{"formula": "Cd4Zn4S7Te", "sg": "#6", "case": "Li_Zn defect (site 1 of 4), 1 in 8", "xc": "HSE", "remark": "doubtful", "calculated largest gap near E_F [eV]": 1.683}
{"formula": "GeSiN2O", "sg": "#7", "case": "F_O defect (next to 1 Ge and 1 Si), 1 in 8", "xc": "DD-r2SCANH", "remark": "doubtful: a hybrid seldom loses a moment, so this one has probably kept a false state from its start", "calculated largest gap near E_F [eV]": 2.906, "calculated E_LUMO − E_HOMO [eV]": 0.000, "total magnetization of the cell [μB]": 0.000, "largest on-site spin moment [μB]": 0.000}
{"formula": "Cd2Zn3Te5", "sg": "#160", "xc": "DD-PBE0+SOC", "calculated largest gap near E_F [eV]": 1.246, "calculated E_LUMO − E_HOMO [eV]": 1.246, "experimental value": "Cd0.4Zn0.6Te (alloy, zinc blende, F-43m): optical gap = 1.7 eV (film, direct; thermally evaporated, annealed at 400 C in Ar, UV-VIS-NIR spectroscopy)"}
{"formula": "BaIn2Te4", "sg": "#125", "xc": "r²SCAN", "calculated largest gap near E_F [eV]": 1.266, "calculated E_LUMO − E_HOMO [eV]": 1.266}
{"formula": "Sn2Nb2O7", "sg": "C2/m", "xc": "AK13", "calculated largest gap near E_F [eV]": 2.426, "calculated E_LUMO − E_HOMO [eV]": 2.426, "experimental value": "Sn2Nb2O7 (pyrochlore, Fd-3m): band gap = 2.4 eV"}
{"formula": "HgZn5S4Se2", "sg": "#1", "case": "neutral S_Se defect (next to 4 Zn), 24-atom cell", "xc": "HSEsol", "calculated largest gap near E_F [eV]": 1.788, "calculated E_LUMO − E_HOMO [eV]": 1.788}
{"formula": "Sc3Ga3Al2N8", "sg": "#81", "case": "neutral Ga_Sc defect (site 2 of 2), 32-atom cell", "xc": "GGA-PBEsol", "calculated largest gap near E_F [eV]": 2.867, "calculated E_LUMO − E_HOMO [eV]": 2.867}
{"formula": "litharge (lead(II) oxide)", "xc": "DD-RSH-CAM", "calculated largest gap near E_F [eV]": 2.167, "calculated E_LUMO − E_HOMO [eV]": 2.167, "experimental value": "band gap = 1.92 eV (α-PbO litharge, tetragonal)"}
{"formula": "LuAlO3", "sg": "Imma", "xc": "DSH", "calculated largest gap near E_F [eV]": 7.714, "calculated E_LUMO − E_HOMO [eV]": 7.714}
{"formula": "CdAt3", "sg": "#5", "case": "neutral V_At defect (site 2 of 4), 32-atom cell", "xc": "HSE", "calculated largest gap near E_F [eV]": 2.053, "total magnetization of the cell [μB]": 1, "largest on-site spin moment [μB]": 0.207}
{"formula": "CaHgO2", "sg": "#194", "case": "La_Ca defect, 1 in 8", "xc": "HSE", "calculated largest gap near E_F [eV]": 3.633, "calculated E_LUMO − E_HOMO [eV]": 0.000}
{"formula": "Y6ScInN8", "sg": "#10", "case": "Si_N defect (site 3 of 4), 1 in 16", "xc": "DD-PBE0", "calculated largest gap near E_F [eV]": 0.442, "calculated E_LUMO − E_HOMO [eV]": 0.442, "total magnetization of the cell [μB]": 1, "largest on-site spin moment [μB]": 0.230}
{"formula": "hexagonal YGaO3", "sg": "#185", "case": "Cu_Ga defect, 1 in 6", "xc": "HSE", "calculated largest gap near E_F [eV]": 2.502, "calculated E_LUMO − E_HOMO [eV]": 2.246}
{"formula": "SnAs", "case": "Al substituting for As in a sheet, 1 in 18", "xc": "mBEEF", "calculated largest gap near E_F [eV]": 1.141, "calculated E_LUMO − E_HOMO [eV]": 1.141}
{"formula": "BeZnI4", "sg": "#5", "xc": "PBEsol+D3(BJ)", "calculated largest gap near E_F [eV]": 3.325, "calculated E_LUMO − E_HOMO [eV]": 3.325}
{"formula": "Mg3VO4", "sg": "#65", "case": "Ta_V defect, 1 in 4", "xc": "HSE", "calculated largest gap near E_F [eV]": 0.975, "calculated E_LUMO − E_HOMO [eV]": 0.975, "total magnetization of the cell [μB]": 0.000, "largest on-site spin moment [μB]": 2.361}
{"formula": "alpha-calcium fluoride", "case": "Te_Ca defect, 1 in 8", "xc": "AM05", "calculated largest gap near E_F [eV]": 3.030, "calculated E_LUMO − E_HOMO [eV]": 1.021, "experimental value": "undoped CaF2 (Fm-3m): band gap = 12.0 eV"}
{"formula": "YInSe3", "sg": "#156", "case": "neutral H_i defect, 35-atom cell", "xc": "r2SCAN+D3(BJ)-ATM", "calculated largest gap near E_F [eV]": 0.837, "calculated E_LUMO − E_HOMO [eV]": 0.000}
{"formula": "wurtzite boron phosphide", "sg": "#186", "case": "Sn_B defect, 6.25% Sn", "xc": "TPSS", "calculated largest gap near E_F [eV]": 0.773, "calculated E_LUMO − E_HOMO [eV]": 0.000, "experimental value": "undoped BP (adamantine, F-43m): band gap = 2.0 eV (300 K)"}
{"formula": "Sr3CaIrO6", "sg": "R-3c", "case": "Cl substituting for O, 1 in 24", "xc": "vdW-DF-cx", "calculated largest gap near E_F [eV]": 1.832, "calculated E_LUMO − E_HOMO [eV]": 0.000}
{"formula": "zinc aluminate spinel", "sg": "#227", "case": "Se_Zn defect, 1 in 4", "xc": "r2SCAN+rVV10", "calculated largest gap near E_F [eV]": 2.227, "calculated E_LUMO − E_HOMO [eV]": 2.227}
{"formula": "cubic calcium metasilicate perovskite", "sg": "#221", "case": "Pd_Ca defect, 12.5% Pd", "xc": "MS-B86bl", "remark": "doubtful: the cells may differ in a second way, such as a distortion that only some of them made, so their differences needn't come from the stated change", "calculated largest gap near E_F [eV]": 3.787, "calculated E_LUMO − E_HOMO [eV]": 0.000}
{"formula": "GeO2", "sg": "Ima2", "case": "neutral O vacancy (site 2 of 3), 36-atom cell", "xc": "r2SCAN+rVV10", "calculated largest gap near E_F [eV]": 3.802, "calculated E_LUMO − E_HOMO [eV]": 3.802, "experimental value": "undoped GeO2 (amorphous): optical gap = 5.6 eV (absorption edge, fused glass)"}
{"formula": "Al6PAs5", "sg": "#115", "xc": "HSE", "calculated largest gap near E_F [eV]": 2.047, "calculated E_LUMO − E_HOMO [eV]": 2.047}